Compound	Space group	System	Method	Remark	Result	experimental value
W2IrRh	Cmmm	-	DFT (PBEsol)	-	average volume per atom 14.6 Å³ per atom	-
RbNa2OCl	P4/mbm	-	MACE-MPA-0+D3(BJ) (machine-learned potential)	doubtful	average volume per atom 23.1 Å³ per atom	-
SrLiSb	P-6m2	-	evGW0@r²SCAN	-	theoretical E_gap 1.19 eV	-
La2Al2SeS3	Cm	-	DFT (r2SCAN)	-	hole eff. mass (directional harmonic avg.) 0.331 mₑ; highest Γ-point phonon frequency of the simulation cell 390.1 1/cm; mixing energy relative to LaAlSe2 and LaAlS2 in the Pm structure 19.89 meV atom⁻¹	-
CsRbSn2O3	R-3m	-	DFT (PBEsol)	-	incompressibility 24 GPa	-
SbInF6	R-3	using the SbRhF6 cell parameters	hybrid DFT (HSE06)	doubtful: it relaxed to a cell whose proportions differ from the given one's by over 8%	theoretical E_gap 4.45 eV	-
RbHS	I4mm	on the lattice of CsHS	PBE0	-	theoretical E_gap 4.41 eV	-
V3Hg	Pm-3n	-	DFT (PBEsol)	-	DOS near EF (about ±0.2 eV) 1.566 states/eV per atom; degree of spin polarisation around EF -11.57 %; Hill-averaged shear modulus GH 52.79 GPa; VRH Young's modulus 144.3 GPa; second-order elastic constant C11 313.8 GPa; second-order elastic constant C12 114.0 GPa	-
TaRu4Al3	P4/mmm	-	DFT (PBEsol)	-	average volume per atom 13.8 Å³ per atom	-
ordered CuIn0.5Ga0.5SeS	Fmm2	under uniaxial strain of -1.5% in the [010] direction	r²SCAN+D3(BJ)-ATM	-	theoretical direct band gap 0.413 eV	CuIn0.5Ga0.5SeS (alloy, I-42d): band gap = 1.56 eV (nanostructure, 295 K, optical absorption)
ordered Ga0.5Al0.5P0.5Sb0.5	R3m	-	LAK	doubtful	electron effective mass m* 0.30 mₑ	-
1T-HfSe2	P-3m1	+2% uniaxial strain along [0001]	rev-vdW-DF2	-	average volume per atom 25.3 Å³ per atom	-